First-principles data

crystal, symmetry, system, functional, remark, result, experiment
LiScS2, #166, under 4 GPa, MS2, -, directional harmonic mean hole mass ⟨1/mh*⟩⁻¹ 0.688 mₑ, -
B2 TiRu, #221, +2% (110) biaxial strain, DFT-PBEsol, -, electrical resistivity at 300 K 5.7 μΩ·cm, -
rocksalt potassium bromide, -, under 1.5 GPa, PET-OMAD-S (machine-learned potential), -, isotropic aggregate VP 3.347 km/s; shear sound speed (polycrystalline) 1.718 km/s; Debye temperature from elastic constants 179.8 K, "KBr (Fm-3m) at ambient pressure: longitudinal speed of sound = 3.075 km/s (isotropic speed), transverse speed of sound = 1.7 km/s (at 298 K); KBr (NaCl structure, Fm-3m) at ambient pressure: Debye temperature = 172 K (from elastic constants, near 0 K)"
TiVB2, P4/mmm, -, MACE-MPA-0 (machine-learned potential), -, bulk modulus 238 GPa, -
rock-salt SrSe, Fm-3m, at 8 GPa, DFT-PBEsol, -, bulk modulus 78 GPa, SrSe (Fm-3m) at ambient pressure: bulk modulus = 45.2 GPa (powder)
CaCrS4, I41/amd, -, RPBE, doubtful: it includes the strain energy of another functional's geometry, formation energy -0.71 eV atom⁻¹, -
InAlP2, #156, -0.8% (0001) biaxial strain, HSE06@PBE, -, calculated Eg^dir 2.418 eV, "In0.5Al0.5P (zincblende random alloy, F-43m): smallest direct gap = 2.6 eV (film, low-temperature optical absorption)"
MoAl2, #191, -, rSCAN, doubtful, mean magnitude of the group velocity on the Fermi surface 4.109 10⁵ m/s, -
GaAlSb2, P-4m2, -, PET-OMat-S (machine-learned potential), -, average volume per atom 30.1 Å^3/atom, -
sodium hexafluoroantimonate, #225, "ε = +3% along [111], all other strain components zero", DFT-PBEsol, -, calculated electronic band gap 5.20 eV, -
alpha-GeTe, R3m, -3% biaxial strain in the (0001) plane, DFT-PBE, -, lowest zone-centre optic mode frequency (negative when imaginary) 115.3 cm-1, -
HfTaC2, P-6m2, -, MACE-MPA-0 (machine-learned potential), -, lowest zone-centre optic mode frequency (negative when imaginary) 129.4 cm-1, -
Al2PAs, #166, -, GFN1-xTB (tight binding), -, elastic stiffness constant C44 54.28 GPa; Voigt-Reuss-Hill Poisson ratio ν_VRH 0.309; isotropic aggregate VP 5.935 km/s; shear sound speed (polycrystalline) 3.118 km/s; Debye temperature from elastic constants 405.3 K, -
TlSe-type TlInTe2, I4/mcm, on the lattice of TlInSe2, DFT-r2SCAN, -, calculated Eg^dir 0.474 eV, -
HfZrTi2N4, #99, -, r2SCAN+SOC, doubtful: it includes the strain energy of another functional's geometry, formation energy -1.89 eV atom⁻¹, -
ruthenium dioxide, #136, -, DFT-PBEsol, -, electrical resistivity at 300 K 39.6 μΩ·cm, resistivity = 50 μΩ cm (approximate value)
rocksalt lead sulfide, -, +1.2% (001) biaxial strain, DFT-PBEsol, -, lowest zone-centre optic mode frequency (negative when imaginary) 41.90 cm-1, -
Lu3TiH8, #221, -, DFT-PBE, -, bulk modulus 100 GPa, -
RbO3Cl, #160, -, DFT-PBEsol, -, lowest zone-centre optic mode frequency (negative when imaginary) 74.11 cm-1, -
InAl2PAs2, #156, -2.25% strain applied along the [1-100] axis, DFT-PBEsol, -, average volume per atom 23.4 Å^3/atom, -
cubic perovskite cesium calcium fluoride, #221, -, DFT-PBE, -, average volume per atom 19.3 Å^3/atom, -
Hf2ZrTiN4, #139, -, DFT-PBEsol, without LO-TO splitting, maximum zone-center phonon frequency (no LO-TO splitting) 551 cm-1, -
CuAu-ordered InGaP2, #115, -, DFT-PBEsol, -, average volume per atom 22.6 Å^3/atom, -
cubic perovskite cesium cadmium chloride, -, under 0.5 GPa, PBE0, -, calculated electronic band gap 3.54 eV, CsCdCl3 (P63/mmc) at ambient pressure: optical gap = 4.75 eV (optical absorption)